DFT results

[GW (G0W0@PBE)] hexagonal Li3Sb (P6_3/mmc): calculated E_g^dir = 2.624 eV; vs lab value: Li3Sb (Fm-3m): smallest direct gap = 3.1 eV (film, optical)
[rigid-ion Morse (force field)] anatase-type SnO2 (I4_1/amd), (001)-plane biaxial strain: +1.2%: atomic volume = 13.4 Å^3/atom; vs lab value: unstrained SnO2 (P42/mnm): volume = 11.91 Å³/atom (diffraction)
[PBE] SrSnNbTiO6 (F-43m), pressurized to 5 GPa: a = 7.937 Å, mass density = 5.887 g cm⁻³, avg. NN distance r_NN = 2.140 Å, minimum first-shell distance around Nb = 1.998 Å, longest Nb–neighbour distance in the first coordination sphere = 1.998 Å, ΔV/V_0 = -2.713 %
[PBEsol] Ag2MgC2O6 (R-3): softest optical mode frequency at q = 0 (negative if unstable) = 67.88 1/cm, ε_∞ (isotropic average) = 3.733, orientationally averaged refractive index in the long-wavelength limit = 1.932
[PBEsol+D3] AlN (P6_3/mmc): G_H = 194.0 GPa, isotropic Young's modulus in the Voigt–Reuss–Hill (VRH) scheme = 461.6 GPa, ΔE relative to the B1 phase = 196.2 meV per atom, Poisson's ratio (Hill) = 0.190, polycrystalline longitudinal sound velocity = 11.22 km/s; vs lab value: AlN (P63mc): shear modulus = 130.8 GPa, Young's modulus = 350 GPa (typical value), Poisson's ratio = 0.25 (ceramic, 298 K), longitudinal speed of sound = 10800 m/s, or 10.8 km/s
[PBEsol] ordered InAs0.5Sb0.5 (P-4m2), (001)-plane biaxial strain: +2%: a = 4.555 Å, lattice parameter c = 6.149 Å, mass density = 5.549 g cm⁻³, avg. NN distance r_NN = 2.720 Å, minimum first-shell distance around Sb = 2.807 Å, longest Sb–neighbour distance in the first coordination sphere = 2.807 Å
[PBE] HfNb3O8 (Immm), (001)-plane biaxial strain: -1%: calculated bandgap energy = 0.00 eV
[GW (G0W0@PBEsol)] SiGe (P3m1): calculated E_g^dir = 1.113 eV
[rev-vdW-DF2] WMoN2 (Imm2), +1% uniaxial strain along [010]: electronic DOS in a window of about ±0.2 eV centered on the Fermi energy = 0.436 states/eV per atom
[TASK] ordered Mg0.5Zn0.5Se (R3m): calculated E_g^dir = 3.298 eV
[rev-vdW-DF2] AlSbNP (P3m1): electronic DOS in a window of about ±0.2 eV centered on the Fermi energy = 0.155 states/eV per atom, avg. Fermi velocity v_F = 5.362 10⁵ m/s
[r²SCAN] Sc4Al3N7 (R-3m), R-3m order with 29% unlike pairs: E_form = -1.82 eV atom⁻¹